Simulation summary

| formula | symmetry | case | method | result | lab value |
|---|---|---|---|---|---|
| BiNbO4 | C2/c, No. 15 | - | LDA | calculated lowest direct bandgap 2.622 eV | BiNbO4 (P-1): optical gap = 3.36 eV (at an unstated temperature, by diffuse reflectance, on a polycrystal) |
| Bi3GaS3Te3 | Pm, No. 6 | (001) plane strained biaxially by +2.4%, remaining dimensions unchanged | HSE06 | calculated lowest direct bandgap 1.318 eV; median photon energy hν for optical transitions 3.577 eV | - |